DFT results

Ni3Co3Mn2 (space group P4mm) by PBEsol (remark: doubtful) -> elastic stiffness constant C13 156.0 GPa, elastic stiffness constant C33 313.0 GPa, elastic stiffness constant C44 173.9 GPa, max. atomic spin moment m_s 2.838 μB, Voigt-Reuss-Hill Poisson ratio ν_VRH 0.246
RhKSe2 (space group R3m) by PBEsol -> elastic stiffness constant C13 34.40 GPa, elastic stiffness constant C33 76.12 GPa, elastic stiffness constant C44 25.19 GPa, Voigt-Reuss-Hill Poisson ratio ν_VRH 0.283
Al5CoRh4 (space group P4/mmm) by PBEsol -> elastic stiffness constant C13 139.4 GPa, elastic stiffness constant C33 349.0 GPa, elastic stiffness constant C44 124.4 GPa, max. atomic spin moment m_s 0.331 μB, Voigt-Reuss-Hill Poisson ratio ν_VRH 0.268, polycrystalline longitudinal sound velocity 6.769 km s⁻¹
TiCdNa2O4 (space group I-4) by PBEsol -> elastic stiffness constant C13 58.67 GPa, elastic stiffness constant C33 72.69 GPa, elastic stiffness constant C44 33.46 GPa, Voigt-Reuss-Hill Poisson ratio ν_VRH 0.353, polycrystalline longitudinal sound velocity 4.978 km s⁻¹, polycrystalline transverse sound velocity 2.375 km s⁻¹
trirutile NiSb2O6 by PBEsol -> elastic stiffness constant C13 135.9 GPa, elastic stiffness constant C33 402.1 GPa, elastic stiffness constant C44 93.02 GPa, max. atomic spin moment m_s 1.578 μB, Voigt-Reuss-Hill Poisson ratio ν_VRH 0.295; vs measured: ordered moment 1.6 μB (for Ni, 1.5 K, neutron powder diffraction)
AlCo2Si (space group P4/mmm) by PBEsol -> elastic stiffness constant C13 170.5 GPa, elastic stiffness constant C33 257.0 GPa, elastic stiffness constant C44 134.6 GPa, Voigt-Reuss-Hill Poisson ratio ν_VRH 0.283, polycrystalline longitudinal sound velocity 7.313 km s⁻¹, polycrystalline transverse sound velocity 4.024 km s⁻¹
ordered Sc0.625Al0.375N (space group R-3m) by PBEsol -> elastic stiffness constant C13 96.82 GPa, elastic stiffness constant C33 490.2 GPa, elastic stiffness constant C44 145.8 GPa, Voigt-Reuss-Hill Poisson ratio ν_VRH 0.218
SnNi3Pt4 (space group I4/mmm) by PBEsol -> elastic stiffness constant C13 200.7 GPa, elastic stiffness constant C33 288.1 GPa, elastic stiffness constant C44 96.10 GPa, max. atomic spin moment m_s 0.613 μB, Voigt-Reuss-Hill Poisson ratio ν_VRH 0.351, polycrystalline longitudinal sound velocity 4.577 km s⁻¹
GaIrFe (space group P-62m) by PBEsol -> elastic stiffness constant C13 106.5 GPa, elastic stiffness constant C33 312.3 GPa, elastic stiffness constant C44 53.50 GPa, max. atomic spin moment m_s 2.757 μB, Voigt-Reuss-Hill Poisson ratio ν_VRH 0.349, polycrystalline longitudinal sound velocity 4.740 km s⁻¹
SrGeF6 (space group R-3m) by PBEsol -> elastic stiffness constant C13 37.99 GPa, elastic stiffness constant C33 145.5 GPa, elastic stiffness constant C44 26.31 GPa, Voigt-Reuss-Hill Poisson ratio ν_VRH 0.342, polycrystalline longitudinal sound velocity 4.508 km s⁻¹, polycrystalline transverse sound velocity 2.209 km s⁻¹
ordered Mg0.4Cd0.6S0.8Se0.2 (space group R3m) by PBEsol -> elastic stiffness constant C13 39.91 GPa, elastic stiffness constant C33 90.24 GPa, elastic stiffness constant C44 14.49 GPa, Voigt-Reuss-Hill Poisson ratio ν_VRH 0.364
Sr2MnPt3Si4 (space group P-4m2) by PBEsol -> elastic stiffness constant C13 94.85 GPa, elastic stiffness constant C33 164.3 GPa, elastic stiffness constant C44 65.35 GPa, max. atomic spin moment m_s 2.693 μB, Voigt-Reuss-Hill Poisson ratio ν_VRH 0.312
HfIrCoAl (space group I-4m2) by r²SCAN -> elastic stiffness constant C13 154.1 GPa, elastic stiffness constant C33 284.7 GPa, elastic stiffness constant C44 114.5 GPa, max. atomic spin moment m_s 1.288 μB, Voigt-Reuss-Hill Poisson ratio ν_VRH 0.299, polycrystalline longitudinal sound velocity 5.003 km s⁻¹
Ni3CoFe6 (space group P4mm) by PBEsol -> elastic stiffness constant C13 158.8 GPa, elastic stiffness constant C33 313.1 GPa, elastic stiffness constant C44 107.8 GPa, max. atomic spin moment m_s 2.528 μB, Voigt-Reuss-Hill Poisson ratio ν_VRH 0.346
Ti3IrCo2 (space group P-3m1) by r²SCAN -> elastic stiffness constant C13 123.0 GPa, elastic stiffness constant C33 314.6 GPa, elastic stiffness constant C44 87.20 GPa, max. atomic spin moment m_s 1.592 μB, Voigt-Reuss-Hill Poisson ratio ν_VRH 0.292, polycrystalline longitudinal sound velocity 5.864 km s⁻¹
Zn6AuMn (space group P4/mmm) by PBEsol -> elastic stiffness constant C13 105.9 GPa, elastic stiffness constant C33 138.9 GPa, elastic stiffness constant C44 63.78 GPa, max. atomic spin moment m_s 3.021 μB, Voigt-Reuss-Hill Poisson ratio ν_VRH 0.342
OsBeSi (space group I4mm) by SG4 -> elastic stiffness constant C13 125.1 GPa, elastic stiffness constant C33 587.7 GPa, elastic stiffness constant C44 223.8 GPa, Voigt-Reuss-Hill Poisson ratio ν_VRH 0.189, polycrystalline longitudinal sound velocity 6.907 km s⁻¹, polycrystalline transverse sound velocity 4.279 km s⁻¹
CoIr2Sc3 (space group P-3m1) by r²SCAN -> elastic stiffness constant C13 97.86 GPa, elastic stiffness constant C33 254.2 GPa, elastic stiffness constant C44 69.47 GPa, max. atomic spin moment m_s 1.356 μB, Voigt-Reuss-Hill Poisson ratio ν_VRH 0.290, polycrystalline longitudinal sound velocity 5.023 km s⁻¹
PdNi4Cu4 (space group I4/mmm) by PBEsol -> elastic stiffness constant C13 168.7 GPa, elastic stiffness constant C33 251.9 GPa, elastic stiffness constant C44 111.7 GPa, max. atomic spin moment m_s 0.310 μB, Voigt-Reuss-Hill Poisson ratio ν_VRH 0.333, polycrystalline longitudinal sound velocity 5.494 km s⁻¹
Zn2AgPd (space group P4/mmm) by PBEsol -> elastic stiffness constant C13 127.8 GPa, elastic stiffness constant C33 134.4 GPa, elastic stiffness constant C44 68.59 GPa, Voigt-Reuss-Hill Poisson ratio ν_VRH 0.388, polycrystalline longitudinal sound velocity 4.215 km s⁻¹, polycrystalline transverse sound velocity 1.803 km s⁻¹
Co2Rh3Ru3 (space group R-3m) by PBEsol -> elastic stiffness constant C13 138.6 GPa, elastic stiffness constant C33 553.1 GPa, elastic stiffness constant C44 142.0 GPa, max. atomic spin moment m_s 1.531 μB, Voigt-Reuss-Hill Poisson ratio ν_VRH 0.258, polycrystalline longitudinal sound velocity 6.532 km s⁻¹
ordered ZnS0.8Te0.2 (space group I-4) by PBEsol -> elastic stiffness constant C13 57.98 GPa, elastic stiffness constant C33 97.70 GPa, elastic stiffness constant C44 44.07 GPa, Voigt-Reuss-Hill Poisson ratio ν_VRH 0.305, polycrystalline longitudinal sound velocity 4.941 km s⁻¹, polycrystalline transverse sound velocity 2.619 km s⁻¹
Cd4HgTe5 (space group I-4m2) by PBEsol -> elastic stiffness constant C13 35.75 GPa, elastic stiffness constant C33 52.38 GPa, elastic stiffness constant C44 19.89 GPa, Voigt-Reuss-Hill Poisson ratio ν_VRH 0.347, polycrystalline longitudinal sound velocity 3.107 km s⁻¹, polycrystalline transverse sound velocity 1.505 km s⁻¹
GaY2Te (space group R-3m) by r²SCAN -> elastic stiffness constant C13 45.56 GPa, elastic stiffness constant C33 109.8 GPa, elastic stiffness constant C44 53.21 GPa, Voigt-Reuss-Hill Poisson ratio ν_VRH 0.289, polycrystalline longitudinal sound velocity 4.248 km s⁻¹, polycrystalline transverse sound velocity 2.314 km s⁻¹
ordered CuIn0.5Ga0.5S2 (space group I-42m) by SG4 -> elastic stiffness constant C13 69.33 GPa, elastic stiffness constant C33 103.9 GPa, elastic stiffness constant C44 40.40 GPa, Voigt-Reuss-Hill Poisson ratio ν_VRH 0.340
Mn12La (space group I4/mmm) by PBEsol (remark: doubtful) -> elastic stiffness constant C13 136.1 GPa, elastic stiffness constant C33 253.2 GPa, elastic stiffness constant C44 82.83 GPa, max. atomic spin moment m_s 1.260 μB, Voigt-Reuss-Hill Poisson ratio ν_VRH 0.312
Sc2RhZn (space group P4/mmm) by PBEsol -> elastic stiffness constant C13 87.56 GPa, elastic stiffness constant C33 132.7 GPa, elastic stiffness constant C44 58.87 GPa, Voigt-Reuss-Hill Poisson ratio ν_VRH 0.321, polycrystalline longitudinal sound velocity 5.159 km s⁻¹, polycrystalline transverse sound velocity 2.651 km s⁻¹
Co3Ti2Sc (space group P4/mmm) by PBEsol -> elastic stiffness constant C13 138.9 GPa, elastic stiffness constant C33 215.1 GPa, elastic stiffness constant C44 61.15 GPa, max. atomic spin moment m_s 0.564 μB, Voigt-Reuss-Hill Poisson ratio ν_VRH 0.343, polycrystalline longitudinal sound velocity 5.694 km s⁻¹
YNaSSe (space group R3m) by PBEsol -> elastic stiffness constant C13 23.79 GPa, elastic stiffness constant C33 63.00 GPa, elastic stiffness constant C44 24.73 GPa, Voigt-Reuss-Hill Poisson ratio ν_VRH 0.234, polycrystalline longitudinal sound velocity 4.596 km s⁻¹, polycrystalline transverse sound velocity 2.708 km s⁻¹
Bi2CuCs5 (space group R-3m) by PBEsol -> elastic stiffness constant C13 3.95 GPa, elastic stiffness constant C33 32.41 GPa, elastic stiffness constant C44 2.57 GPa, Voigt-Reuss-Hill Poisson ratio ν_VRH 0.345, polycrystalline longitudinal sound velocity 1.877 km s⁻¹, polycrystalline transverse sound velocity 0.913 km s⁻¹
CrY2MgB (space group P4/mmm) by r²SCAN -> elastic stiffness constant C13 32.32 GPa, elastic stiffness constant C33 127.7 GPa, elastic stiffness constant C44 32.43 GPa, max. atomic spin moment m_s 2.806 μB, Voigt-Reuss-Hill Poisson ratio ν_VRH 0.247, polycrystalline longitudinal sound velocity 5.443 km s⁻¹
Ir3Zn (space group I4/mmm) by PBEsol -> elastic stiffness constant C13 236.3 GPa, elastic stiffness constant C33 454.8 GPa, elastic stiffness constant C44 176.7 GPa, Voigt-Reuss-Hill Poisson ratio ν_VRH 0.303, polycrystalline longitudinal sound velocity 5.064 km s⁻¹, polycrystalline transverse sound velocity 2.690 km s⁻¹